Simulation summary

1. Au2Al2SeTe3 [P3m1]: rVV10 V/N 28.3 Å^3/atom
2. zinc-blende GaN, -3% biaxial strain in (110), no Poisson relaxation: hybrid DFT (HSE06) calculated direct gap E_g,dir 3.345 eV [expt.: unstrained GaN (zincblende, F-43m): band gap 3.23 eV (298 K)]
3. hexagonal N [No. 194]: DFT (LDA) (remark: without LO-TO splitting) highest optical phonon frequency at Γ 2290 cm-1 [expt.: N2 (Pa-3): highest zone-centre phonon 2328 cm⁻¹ (Raman)]
4. monoclinic Ti₃Ba₂O₈ [No. 12]: DFT (PBEsol) (remark: doubtful) CBM effective mass 2.36 mₑ